Benchmark for Tb2Mn3Cu9P7 (P-6)

Volume: calculated: DFT-r2SCAN 14.15 Å³/atom | lab: 14.40 Å³/atom (173 K, diffraction)